Simulation summary

Task: estimate the GGA-PBEsol result for B₃NP₂ (space group Imm2) (+3% biaxial strain in the (100) plane).
Answer: calculated smallest direct gap 0.648 eV

In experiments on WMoSe2S2 (alloy, P63/mmc), the optical gap is 1.74 eV (nanostructure, UV-Vis absorbance).
Q: What does GGA-PBE give for WMoSe2S2 (space group P3m1)?
A: The calculated smallest direct gap is 1.436 eV.

Q: What does PBE0@PBE give for berlinite (AlO₄P) (-2.4% biaxial strain in the (11-20) plane, other dimensions held)?
A: The calculated smallest direct gap is 8.756 eV.

Q: What does GW (G0W0 from PBE) give for tetragonal PbTiO3 (space group P4mm) (-1% biaxial strain in the (001) plane)?
A: The calculated smallest direct gap is 4.138 eV.

Q: What does rev-vdW-DF2 give for AgO₃TeTl (space group Iba2) (+2.25% shear strain between [100] and [010])?
A: The calculated smallest direct gap is 2.066 eV.

Task: estimate the HSE06@PBE result for HfO₈Si₂Zr (space group I4̄m2) (at 3 GPa).
Answer: calculated smallest direct gap 7.487 eV

Q: What does r²SCAN give for Sc2GaN3 (space group P-3m1) (-1.2% biaxial strain in the (0001) plane)?
A: The calculated smallest direct gap is 2.278 eV.

Q: What does B3PW91 give for titanium oxide (Ti₂O₃) (space group R3̄m) (remark: doubtful: the step to a band edge, which was taken from another method's bands, may not hold here)?
A: The calculated smallest direct gap is 2.437 eV.

Task: estimate the HSE06@PBE result for CuAu-ordered AlAs₂Ga.
Answer: calculated smallest direct gap 1.571 eV

Task: estimate the GW (G0W0 from PBE) result for AsGa₂InP₂ (space group P3m1) (at 6 GPa).
Answer: calculated smallest direct gap 1.038 eV

Task: estimate the GGA-PBE result for Mo₂S₃Se (space group Pm).
Answer: calculated smallest direct gap 1.167 eV

Q: What does GW (G0W0 from LDA) give for barium magnesium phosphide (BaMg₂P₂) (space group P3̄m1)?
A: The calculated smallest direct gap is 2.576 eV.

Task: estimate the GGA-PBE result for NaTlO (space group Pnma) (at 8 GPa).
Answer: calculated smallest direct gap 1.264 eV

As measured, TiO2 (anatase, I41/amd) has a smallest direct gap of 3.98 eV (experiment quoted from earlier work).
Task: estimate the GW (G0W0 from PBE) result for O₂Ti(B) (space group C2/m).
Answer: calculated smallest direct gap 4.663 eV

Task: estimate the revPBE+D3(BJ) result for anti-Ruddlesden-Popper OP₂Sr₄ (+4.5% biaxial strain in the (001) plane, other dimensions held).
Answer: calculated smallest direct gap 1.280 eV

Task: estimate the GW (G0W0 from PBE) result for calcium scandium silicide (CaSc₂Si₂) (space group P4mm).
Answer: calculated smallest direct gap 1.014 eV

Task: estimate the GGA-PBEsol result for cadmium indium scandium oxide (Cd₃InScO₆) (space group R3m).
Answer: calculated smallest direct gap 0.535 eV

Q: What does PBEsol+D3 give for gallium aluminum antimonide (Ga₃AlSb₄) (space group P3m1)?
A: The calculated smallest direct gap is 0.192 eV.

Q: What does r²SCAN give for tin silicide (SnSi₁₁) (space group P4̄m2)?
A: The calculated smallest direct gap is 0.498 eV.

Q: What does HSE give for Al₂AsP (space group P4̄m2)?
A: The calculated smallest direct gap is 2.248 eV.

Task: estimate the PBE0@PBE result for lanthanum lutetium oxide (La₅LuO₉) (space group P3m1).
Answer: calculated smallest direct gap 6.558 eV

Task: estimate the HSE result for GeSi₂ (space group C2/m) (+3% biaxial strain in the (001) plane, other dimensions held).
Answer: calculated smallest direct gap 1.715 eV

Task: estimate the revPBE+D3(BJ) result for S₃SeSn₂ (space group P3m1) (-3.6% biaxial strain in the (0001) plane, other dimensions held).
Answer: calculated smallest direct gap 1.012 eV

When SSn (Pnma) is measured, the smallest direct gap is 1.3 eV (orthorhombic, bulk).
Task: estimate the HSE06@PBE result for α-SSn (remark: doubtful).
Answer: calculated smallest direct gap 1.558 eV

Task: estimate the PBE0@PBE result for yttrium silver telluride (YAgTe₂) (space group P4̄2₁m) (+1% uniaxial strain along [110]).
Answer: calculated smallest direct gap 2.351 eV

Q: What does DFT-LDA give for yttrium cadmium selenide (Y₂CdSe₄) (space group Fd3̄m)?
A: The calculated smallest direct gap is 0.385 eV.

Measurements on unstrained C (diamond, Fd-3m) find a smallest direct gap of 7.12 eV (single crystal, 133 K, reflectance).
Q: What does PBE+D3 give for diamond (C) (-3% biaxial strain in the (001) plane, other dimensions held)?
A: The calculated smallest direct gap is 5.486 eV.

As measured, unstrained CdTe (sphalerite, F-43m) has a band gap of 1.5 eV (at Γ).
Q: What does WC give for cubic CdTe (+1% uniaxial strain along [111])?
A: The calculated smallest direct gap is 0.576 eV.

Q: What does revPBE give for magnesium cadmium zinc selenide (Mg₂CdZnSe₄) (space group Pm)?
A: The calculated smallest direct gap is 1.627 eV.

Task: estimate the GGA-PBE result for Ga₄GeO₈ (space group C2/m) (on the lattice of In4GeO8).
Answer: calculated smallest direct gap 0.412 eV

Task: estimate the HSE06@PBE result for GeO₄Si (space group C2) (-1.2% uniaxial strain along [100]).
Answer: calculated smallest direct gap 5.894 eV

Q: What does HSE06@PBE give for CGe₃Si₃Sn (space group Cm) (+1% uniaxial strain along [100]) (remark: doubtful: the step to a band edge, which was taken from another method's bands, may not hold here)?
A: The calculated smallest direct gap is 0.520 eV.